When γ-TiCu is calculated with DFT-PBE, the volume per atom is 14 Å3/atom. Experimentally, it has a volume of 14.22 Å³/atom (diffraction). When Tl$_{6}$SCl$_{4}$ (P4/mnc) is calculated with DD-r2SCANH with spin-orbit coupling, the excess of the smallest direct bandgap over the fundamental bandgap at the DD-r2SCANH level is 0.00 eV. When Li$_{2}$Ti$_{3}$Al$_{5}$ (Pmma) is calculated with DFT-r2SCAN, the volume per atom is 16 Å3/atom. We ran DFT-r2SCAN on monoclinic SrAl$_{2}$O$_{4}$ and found that its formation energy per atom is -3.3 eV atom⁻¹. In experiments on SrAl2O4 (P21), the formation enthalpy is -2340.5 kJ/mol (298 K). When Ba$_{2}$GdTaO$_{6}$ (Fm-3m) is calculated with DFT-r2SCAN, the net magnetic moment μ is 0.7 μ_B/atom. We ran r2SCAN+U on La$_{3}$CoO$_{6}$ (Cmc2$_{1}$) and found that its net magnetic moment μ is 0.4 μ_B/atom. When Na$_{3}$BP$_{2}$ (C2/c) is calculated with r2SCAN+rVV10, the formation energy per atom is -0.4 eV atom⁻¹. When LiSiBO4 (R3) (start: r²SCAN) is calculated with G0W0 from r2SCAN, the lowest direct r2SCAN+G0W0 bandgap is 9.93 eV and the G₀W₀/r²SCAN gap difference E$_{g}$(direct) − E$_{g}$(fundamental) is 0.14 eV.